DFT results

* trigonal TiMo2SiC4 (space group P3m1, trigonal): PBEsol volume 12 Å³/atom
* tetragonal Ti4Rh8Ni3Pd (space group I4/mmm, tetragonal): PBEsol volume 13 Å³/atom
* orthorhombic Ta3Nb2Mo (space group Cmmm, orthorhombic): PET-OMAD-S (machine-learned potential) volume 17 Å³/atom
* monoclinic YRuPbSi (space group P2_1/m, monoclinic): HSEsol volume 20 Å³/atom
* L12 Ni3Sn: PBEsol volume 12 Å³/atom; vs expt.: volume = 13.03 Å³/atom (diffraction)
* tetragonal ZrTi2TaGe2 (space group P4mm, tetragonal): r²SCAN volume 17 Å³/atom
* trigonal Zr3NbAl2C2 (space group P3m1, trigonal): r2SCAN+D3(BJ) volume 16 Å³/atom
* cubic Ga4Bi3Sb (space group P-43m, cubic): r²SCAN volume 31 Å³/atom
* cubic Ti4N (space group Pm-3m, cubic): MS-PBEl volume 15 Å³/atom
* trigonal Sr3ZnTaNbO9 (space group P3m1, trigonal): PBEsol volume 13 Å³/atom
* monoclinic W3Se5Te (space group Cm, monoclinic): PET-OMat-S+D3(BJ) (machine-learned potential) volume 21 Å³/atom
* Sb4Se3Te3 (space group Immm): PET-OMAD-S (machine-learned potential) volume 28 Å³/atom
* Hf2O (space group P42/mnm): PBEsol volume 15 Å³/atom
* tetragonal RhNiCu4 (space group P4/mmm, tetragonal): LDA volume 11 Å³/atom
* trigonal HfZr2SiC4 (space group P3m1, trigonal): PET-OMat-S (machine-learned potential) volume 15 Å³/atom
* monoclinic RbCrCl3 (space group C2/c, monoclinic): PBEsol (remark: not the ground state) volume 26 Å³/atom
* orthorhombic InGa3SbAs3 (space group Pmm2, orthorhombic): mBEEF volume 26 Å³/atom
* monoclinic SrPtAlGaSi (space group C2, monoclinic): SG4 volume 19 Å³/atom
* orthorhombic ZrHf2S (space group Cmcm, orthorhombic): HSE12 volume 19 Å³/atom
* D022 NbAl3 (space group I4/mmm): r²SCAN volume 16 Å³/atom
* monoclinic Mn2Sn3O8 (space group C2/m, monoclinic): rigid-ion Morse (force field) volume 13 Å³/atom
* orthorhombic Zr3CoGe2 (space group Pnma, orthorhombic): PBEsol volume 18 Å³/atom
* trigonal Sr2PtSn6 (space group P-3m1, trigonal): PET-OMAD-S (machine-learned potential) volume 26 Å³/atom
* tetragonal ordered Hf0.5Zr1.5Pd (space group P4mm, tetragonal): PBEsol volume 19 Å³/atom
* ZrPt4HgAu3 (space group Fmm2): PBEsol volume 17 Å³/atom
* monoclinic Sc2SnGeSb2Te8 (space group Pm, monoclinic): rev-vdW-DF2 volume 31 Å³/atom
* tetragonal MgZn2HgTe4 (space group I-4, tetragonal): SCAN+rVV10 volume 31 Å³/atom
* Mn5Co6Si (space group Immm): r²SCAN volume 11 Å³/atom
* monoclinic CsRbNa2Zn2S4 (space group C2, monoclinic): PBEsol volume 25 Å³/atom
* cubic Na3LiCa4Tl4Sn4 (space group P-43m, cubic): PBEsol volume 26 Å³/atom
* tetragonal NbSn2 (space group I4/mcm, tetragonal): SOGGA volume 22 Å³/atom; vs expt.: NbSn2 (Fddd): volume = 22.19 Å³/atom (diffraction)
* monoclinic Mg6Ni2Ag (space group C2/m, monoclinic): r²SCAN volume 17 Å³/atom